DFT results

We ran DFT-r2SCAN on B2 LaMg (Pm-3m) and found that its E_f is -0.1 eV per atom. Experiment gives it a formation enthalpy of -24.3 kJ/mol (β-brass type, 292 K).
When Na2PbZnO4 (I-4) is calculated with r2SCAN+rVV10, the mean atomic volume is 14 Å3/atom.
When AcIr2B2 (I4/mmm) is calculated with DFT-PBE, the mean atomic volume is 17 Å3/atom.
We ran our DFT code and PySCF (periodic CASCI) on Cr3+-activated Rb₂KGaCl₆ and found that its ²E energy is 1.698 eV, its ⁴T_2 absorption band maximum is 1.449 eV and its emission photon energy is 1.130 eV.
We ran r2SCAN+U on pyrochlore Mn₂O₇Tl₂ and found that its calculated band gap is 0.2 eV. Measurements on it find an optical gap of 1.6 eV (polycrystal, 295 K, interband onset of optical conductivity).
We ran DFT-PBEsol on the (111) diamond surface with 2/3 ML F and 1/3 ML H coverage at a strain of +1% and found that its grafting energy (ΔE_graft) is 0.686 eV per site.
We ran VASP (PBEsol), unrelaxed on a film of TiN 4 nm thick with hafnium and chlorine co-segregated at its Σ5(210) grain boundaries and found that its log₁₀(t_f/h) is -0.35, its Cu solution energy is 0.296 eV, its migration barrier of copper is 0.943 eV and its grain boundary formation energy is 1.82 J/m^2.
When bismuth oxytelluride (116) (I4/mmm) is calculated with r2SCAN+rVV10, the surface energy γ is 0.6 J/m^2.
We ran DFT-r2SCAN on the (001) surface of CaCuN (P42/mmc) (remark: may be polar) and found that its surface energy γ is 1.9 J/m^2.
When Cu/Ir/Pt(111) is calculated with VASP (RPBE), the d-band center relative to the Fermi level is -2.08 eV, the lowest swap energy with the first subsurface layer is -0.02 eV, the signed deviation of OH from the scaling relation is -0.57 eV and the ORR overpotential is 1.89 V.
When RhSn₂ (I4/mcm) is calculated with DFT-r2SCAN, the E_f is -0.4 eV per atom.
We ran vdW-DF-cx on NbSe3 (P21/m) and found that its total magnetic moment per atom is 0.0 Bohr magnetons per atom.
When BeNi₅ (P2/m) is calculated with DFT-r2SCAN, the mass density is 8.38 g/cc, the signed distance to the hull of all other phases (positive above) is 47 meV atom⁻¹, the E_coh is 4.62 eV per atom and the total DOS at the Fermi energy is 0.84 per eV per atom.
When WS₂:Ta (N_Ta = 10^20.67 cm⁻³, T_growth = 900 °C, anion share = 0.6) is calculated with VASP (PBEsol), the log10 of the hole concentration in cm⁻³ is 20.67 and the thermodynamic supersaturation is -0.149 eV.
We ran r2SCAN+rVV10 on alpha-lithium boron nitride (101) and found that its surface energy γ is 1.0 J/m^2.
We ran band-to-band tunnelling in the simulated diode, from HSE06-matched PBE bands on 0.5 µm of In4AsP3, doped to 1e15 cm⁻³ and found that its log10 tunnel current at BV is -4.68 A/cm².
We ran DFT-r2SCAN on BaCuGe (Pnma) and found that its mean atomic volume is 26 Å3/atom.
We ran DFT-r2SCAN on Ag₂NdSi₂ (I4/mmm) (remark: 4f moments left out) and found that its total magnetic moment per atom is 0.0 Bohr magnetons per atom.
We ran r2SCAN+rVV10 on Ir2InP2 (I4/mmm) and found that its mean atomic volume is 20 Å3/atom.
When delafossite copper aluminum oxide (R-3m) is calculated with r2SCAN+rVV10, the mean atomic volume is 10 Å3/atom. In experiments on it, the volume is 10.04 Å³/atom (diffraction).
We ran DFT-r2SCAN on GaN: GaN with 1 C, 1 Mg and 1 H added, and 1 Ga and 2 N removed, structure ab5ad5 and found that its E − E_start is -1.89 eV.
When molybdenum trioxide (Ima2) is calculated with DFT-HSE06, the calculated band gap is 3.2 eV. Experiment gives MoO3 (orthorhombic, Pnma) a band gap of 3.03 eV (powder, UV-vis diffuse reflectance).
When Si: silicon with 1 Cu and 2 H added, and 1 Si removed, in charge state −1, structure c61fef is calculated with our DFT code (PBEsol), the E − E_start is -1.97 eV.
We ran VASP (PBEsol with hybrid band edges) on 4H-SiC, doped with 10^17 cm⁻³ Al, grown at 1425 °C with anion share 0.8 (remark: in holes, at the solubility limit) and found that its log10 of the doping limit per cubic centimeter is 16.63.